Calculated properties

When Ge₃SeS₅ [P3m1, trigonal] (at the lattice parameters of Pt₃SeS₅) is calculated with DFT-r2SCAN, the average DOS within approximately ±0.2 eV of the Fermi level is 0.073 states/eV per atom.
We ran DFT-r2SCAN on Ta₃CrMo₂ [P4/mmm, tetragonal] and found that its average DOS within approximately ±0.2 eV of the Fermi level is 0.809 states/eV per atom.
When Sr₂Sc₂O₅ [P4/mmm, tetragonal] (at the lattice parameters of Ba₂Sc₂O₅) is calculated with LDA (VWN), the calculated band-gap energy is 1.87 eV.
We ran HSE06+BSE on ordered Mg₁.₅Zn₀.₅SiO₄ [R3̄m, rhombohedral] and found that its refractive index n at 589 nm with electron-hole interaction is 1.775.
When PbHfO₃ [R3m, rhombohedral] is calculated with DFT-HSE06, the calculated min. direct gap is 4.157 eV. Measurements on PbHfO3 (perovskite, Pbam) find a band gap of 3.4 eV (optical measurement).
When Rb2I2BrCl [Cm] (1 + 1 superlattice) is calculated with SCAN0, the calculated band-gap energy is 3.92 eV.
We ran PET-OMAD-S+D3(BJ) (machine-learned potential) on trigonal Se (-1% equibiaxial strain in (0001)) (remark: doubtful: it relaxed to a cell whose proportions differ from the given one's by over 8%) and found that its strain energy per atom is 0.687 meV atom⁻¹ and its average in-plane stress (σ_xx + σ_yy)/2 (tensile > 0) is -0.496 GPa.
We ran DFT-HSE06 on InAl₂GaBAs₅ [Cm, monoclinic] and found that its calculated min. direct gap is 1.296 eV.